Simulation summary

## Sc2PdAu in P4/mmm, (110) surface, 4.7 Å film
DFT-PBEsol results
work function Φ: 3.56 eV

## A15 Cr3Ge
DFT-r2SCAN results
a: 4.539 Å
calculated density: 8.117 g/cm^3
average nearest-neighbor distance: 2.337 Å
mean separation ⟨d⟩ between chromium and its 14 closest neighbors: 2.638 Å
expt.: a = 4.631 Å (powder), density = 7.28 g/cm³ (cubic)